Formula, Space group, System, lab value, Theory, Remark, Result
Mg6ZnCd3O10, Pm, -, -, HSE06 hybrid DFT, -, calculated band gap 3.3 eV
RuO2, P42/mnm, "(001) surface, 6.2 Å film", -, optB88-vdW, -, surface energy 2.0 J m⁻²
trigonal elemental selenium, No. 152, "As on a lattice site, 1 in 27", -, GGA-PBE, -, average nearest-neighbor distance at the 2-coordinate dopant site 2.491 angstrom
Al2Ni3Ti, No. 164, "(11-20) face, 8.2 Å film", -, GGA-PBEsol, -, vacuum work function 4.6 eV
ordered Hf0.5Zr0.5Se2, No. 164, "neutral Zr monovacancy, 36-atom cell", -, PBE+D3(BJ), "doubtful: the moment doesn't fit the electron count, so bands are partly filled on this k-mesh", total magnetization of the cell 1.731 Bohr magnetons; largest local spin magnetic moment μ_spin 0.177 Bohr magnetons
InPd5P, No. 123, -, "a = 3.928, c = 6.917 Å (tetragonal)", r2SCAN meta-GGA, -, lattice parameter a 3.954 angstrom; c-axis lattice parameter 6.970 angstrom
IrO2, P42/mnm, "P substituting for O, 1 in 16", -, GGA-PBEsol, -, D(E) averaged from about 0.4 eV below to about 0.4 eV above EF 0.456 states/eV per atom
AuI, P42/ncm, "Te substituting for I, under +3% of biaxial strain in the (001) plane, 25% Te", -, PBE+D3, "doubtful: the moment doesn't fit the electron count, so bands are partly filled on this k-mesh", calculated largest eigenvalue gap in the neighborhood of the Fermi level 0.890 eV; calculated HOMO-LUMO gap 0.000 eV
CaZn5O6, P3m1, "neutral Zn vacancy (site 3 of 5), 36-atom cell", -, GGA-PBEsol, -, mean outward relaxation of the nearest neighbours around the defect 0.562 angstrom; maximum atomic displacement in the host lattice 1.216 angstrom
ordered Sn0.5Si0.5O2, No. 20, -, -, GGA-PBEsol, -, lattice parameter a 7.191 angstrom; cell parameter along the b axis 7.214 angstrom; c-axis lattice parameter 7.469 angstrom; D_calc 3.613 g/cm^3; average nearest-neighbor distance 1.693 angstrom
CrN, I4/mmm, "C substituting for N, 1 in 16", -, GGA-PBEsol, -, total magnetization of the cell 2.198 Bohr magnetons; largest local spin magnetic moment μ_spin 1.862 Bohr magnetons
alpha-germanium(II) selenide, -, -, volume 22.91 Å³/atom (diffraction), DFT-LDA, -, volume 21 Å^3/atom
SnSi5, No. 119, -, -, PET-OMAD-S (machine-learned potential), -, volume 22 Å^3/atom
1T-PtSSe, -, "freestanding sheet, 2 layers", -, PBE+D3(BJ), -, average nearest-neighbor distance 2.447 angstrom; thickness d from the bottommost to the topmost atom 7.403 angstrom; mean interlayer spacing ⟨d⟩ 4.857 angstrom
cubic Laves phase Ru2La, -, -, -, DFT-LDA, -, D(E) averaged from about 0.4 eV below to about 0.4 eV above EF 1.367 states/eV per atom
ordered Ge0.5Si0.5O2, No. 14, "(010) face, 8.7 Å film", -, r2SCAN meta-GGA, -, valence band maximum below the vacuum level 8.9 eV
Al5P3Sb2, R3m, "neutral Sb vacancy (site 1 of 2), 40-atom cell", -, GGA-PBE, "doubtful: the moment doesn't fit the electron count, so bands are partly filled on this k-mesh", total magnetization of the cell 0.778 Bohr magnetons; largest local spin magnetic moment μ_spin 0.051 Bohr magnetons
ordered W0.5Mo0.5Se2, No. 59, -, -, optB88-vdW, -, volume 21 Å^3/atom
tetradymite-type Sb2SeTe2, R-3m, "sheet, 1 layer", -, PBE+D3, -, valence band maximum below the vacuum level 4.9 eV
SnTiCaSrO6, No. 47, -, -, GGA-PBE, -, D_calc 5.050 g/cm^3; average nearest-neighbor distance 2.141 angstrom; lattice parameter a 4.015 angstrom; cell parameter along the b axis 5.646 angstrom; c-axis lattice parameter 5.660 angstrom; mean interatomic distance between strontium and its 12 nearest neighbouring atoms 2.840 angstrom
L12 Co3Ta, No. 221, "(111) face, 6.2 Å film", -, MS2, doubtful: it includes the strain energy of another functional's geometry, surface energy 3.3 J m⁻²
SnGeSi2O8, No. 65, "neutral O monovacancy (next to 1 O, 2 Si and 1 Sn), 24-atom cell, from the pure elements", -, SevenNet-0+D3(BJ) (machine-learned potential), -, defect formation energy 3.9 eV
gallium bismide (GaBi), -, "thin (110)-oriented layer, about 11 Å thick", -, GGA-PBE, -, calculated band gap 0.0 eV
hexagonal iron monogermanide, No. 191, -, FeGe (P213): volume 12.89 Å³/atom (diffraction), PET-OMat-S (machine-learned potential), -, volume 14 Å^3/atom